First-principles data

CH<sub>3</sub>Cl<sub>3</sub>Sn (space group Pnma), under +1.2% shear between [001] and [010] by r²SCANh => calculated smallest direct gap 5.032 eV
PbBi<sub>2</sub>O<sub>6</sub> (space group P-31m) by DFT-HSE06 => calculated smallest direct gap 1.788 eV
BaSn<sub>7</sub>P<sub>10</sub> (space group P1) by rev-vdW-DF2 => calculated smallest direct gap 1.008 eV
CaLa<sub>2</sub>PbO<sub>6</sub> (space group R-3) by mBJ => calculated smallest direct gap 4.262 eV
MgHCl (space group P6<sub>3</sub>/mmc), +2.25% (11-20) biaxial strain, out-of-plane dimension fixed by DFT-r2SCAN => calculated smallest direct gap 3.588 eV
Al<sub>3</sub>GaN<sub>4</sub> (space group Pm-3m) by HSEsol => calculated smallest direct gap 3.402 eV, median energy of the optical transitions 10.59 eV; vs experiment: Al0.75Ga0.25N (alloy, wurtzite, P63mc): band gap = 5.25 eV (film, 300 K, deep-UV photoluminescence)
SbB3N4 (space group Cm) by DFT-HSE06 => calculated smallest direct gap 0.804 eV
Cs<sub>2</sub>NaSbF<sub>6</sub> (space group Fm-3m) by PBE0 => calculated smallest direct gap 6.382 eV, median energy of the optical transitions 13.65 eV
NaCuZrS<sub>3</sub> (space group Cmcm) by WC => calculated smallest direct gap 0.566 eV; vs experiment: band gap = 1.4 eV (powder, diffuse reflectance)
SrGa<sub>2</sub>As<sub>2</sub> (space group P6<sub>3</sub>/mmc), fixed SrGa<sub>2</sub>P<sub>2</sub> cell by DFT-HSE06 => calculated smallest direct gap 0.940 eV
CdMg<sub>4</sub>O<sub>5</sub> (space group I4/mmm) by DFT-r2SCAN => calculated smallest direct gap 3.597 eV
AgSc<sub>4</sub>AlSe<sub>8</sub> (space group P-42m) by DFT-HSE06 => calculated smallest direct gap 2.608 eV
C<sub>10</sub>H<sub>12</sub>P<sub>2</sub>O<sub>4</sub> (space group P-1), at 1 gigapascals by HSEsol => calculated smallest direct gap 4.535 eV
B<sub>6</sub>NP<sub>5</sub> (space group Pmm2), ε<sub>biax</sub> = +1.5% in the (001) plane by r²SCAN+D4 => calculated smallest direct gap 1.065 eV
C4Br4S3 (space group P-1) by r²SCAN+D3(BJ) => calculated smallest direct gap 1.610 eV
Zr<sub>4</sub>SeS<sub>5</sub>Te<sub>2</sub> (space group P1) by HSE06+D3(BJ) => calculated smallest direct gap 0.424 eV
BaHfAs2O8 (space group P-3m1), on the lattice of BaHfV2O8 by DFT-r2SCAN => calculated smallest direct gap 4.208 eV
perovskite YScO<sub>3</sub>, -1% axial strain in the [001] direction by DFT-PBEsol => calculated smallest direct gap 4.533 eV
C<sub>14</sub>H<sub>24</sub>Si<sub>2</sub> (space group C2/m) by evGW0@r²SCAN => calculated smallest direct gap 7.800 eV
Li<sub>2</sub>Lu<sub>2</sub>Pd<sub>2</sub>PbSi (space group R3m) by DFT-HSE06 => calculated smallest direct gap 1.039 eV, hole mass (harmonic mean over directions) 0.179 m_e
SrN6 (space group P21/m) by vdW-DF3-opt2 => calculated smallest direct gap 3.880 eV
KAlSiO<sub>4</sub> (space group I-4), ε<sub>biax</sub> = -0.5% in the (001) plane by DFT-HSE06 => calculated smallest direct gap 6.434 eV, median energy of the optical transitions 15.31 eV, energy relative to the unstrained cell 0.345 meV/atom, mean in-plane stress, positive in tension -0.506 GPa
ε-MoO<sub>3</sub>, ε<sub>biax</sub> = -1.5% in the (001) plane by DFT-HSE06 => calculated smallest direct gap 3.874 eV, median energy of the optical transitions 7.098 eV; vs experiment: MoO3 (orthorhombic alpha-MoO3, Pnma): smallest direct gap = 3.2 eV (nanostructure, diffuse reflectance spectroscopy)
KMg<sub>4</sub>As<sub>3</sub> (space group P4/mmm) by DFT-HSE06 => calculated smallest direct gap 1.902 eV
LiNbO3-type ZnGeO<sub>3</sub> (space group R3c), at 4.5 gigapascals by DFT-HSE06 => calculated smallest direct gap 3.937 eV, hole mass (harmonic mean over directions) 2.937 m_e
In<sub>2</sub>Al<sub>2</sub>PSb<sub>3</sub> (space group R3m) by mBEEF (remark: doubtful: the gap is so narrow that the bands may be crossed or inverted) => calculated smallest direct gap 0.029 eV
C16H12N2O8PtS4 (space group P-1), at 4 GPa by HSE06+D3(BJ) (remark: doubtful: the cell isn't fully relaxed) => calculated smallest direct gap 2.117 eV
LuNbO<sub>4</sub> (space group P2/c) by TASK => calculated smallest direct gap 4.555 eV
C<sub>22</sub>H<sub>15</sub>Cl<sub>2</sub>O<sub>6</sub>P (space group P1) by HSE06+D3(BJ) => calculated smallest direct gap 4.591 eV
AuAgCl<sub>6</sub> (space group P312), ε<sub>biax</sub> = +2.25% in the (0001) plane by PBEsol0 (remark: doubtful) => calculated smallest direct gap 1.939 eV
CuNCO (space group Cm) by DFT-HSE06 => calculated smallest direct gap 4.370 eV, hole mass (harmonic mean over directions) 2.987 m_e
C10H12N2 (space group P21/c), at 2 GPa by GW (G0W0 from r²SCAN) => calculated smallest direct gap 6.147 eV